Simulation summary

CaMgAl$_4$ (space group F-43m, #216)
functional: DFT-r2SCAN
ρ: 2.39 g cm⁻³
formation energy with respect to competing phases: 25 meV/atom
energy of cohesion: 3.19 eV/atom
electronic density of states at the Fermi level N(E$_F$): 0.41 per eV per atom

cotunnite-type ZrO2 (space group Pnma)
functional: PBE0
atomic volume: 10.0 Å³/atom
experimental value: ZrO2 (P21/c): volume 11.70 Å³/atom (diffraction)

K$_2$PdSe$_2$ (space group Immm, #71)
functional: DFT-HSE06
calculated band gap: 1.65 eV

NaIrS$_2$ (space group R-3m, #166)
functional: an optimally tuned hybrid with spin-orbit coupling
calculated band gap: 1.94 eV

Nowotny–Juza LiMgAs
functional: DFT-HSE06
calculated min. direct gap: 2.50 eV
ρ: 3.01 g cm⁻³
formation energy with respect to competing phases: -86 meV/atom

Fe4ZnB4 (space group Pmmn)
functional: DFT-r2SCAN
net magnetic moment μ: 0.84 μB per atom

KGe$_3$TaO$_9$ (space group P-6c2, #188)
functional: DFT-r2SCAN
ρ: 4.47 g cm⁻³
formation energy with respect to competing phases: 12 meV/atom
energy of cohesion: 5.49 eV/atom

KLiTe (space group P4/nmm, #129)
functional: DD-r2SCANH with spin-orbit coupling
calculated band gap: 4.06 eV

InTeI (space group Pca2$_1$, #29)
functional: HSE06+D3
enthalpy of formation: -0.47 eV/atom

LiZnGa (space group P6$_3$/mmc, #194)
functional: DFT-r2SCAN
solar absorption efficiency of a flat surface: 27 %
localized surface plasmon resonance quality factor −ε$_1$/ε$_2$ at 300 nm: 1.86
optical reflectivity at a wavelength of 300 nm: 78 %
luminous transmittance in daylight (10 nm film): 19 %
polarised reflectance contrast ΔR at 300 nm: 9 points

TlBa$_2$PbO$_6$ (space group R-3, #148)
functional: DFT-r2SCAN
net magnetic moment μ: 0.00 μB per atom

Y$_2$Be$_3$Si$_6$O$_{18}$ (space group P6/mcc, #192)
functional: DFT-r2SCAN
static dielectric constant ε$_0$: 5.8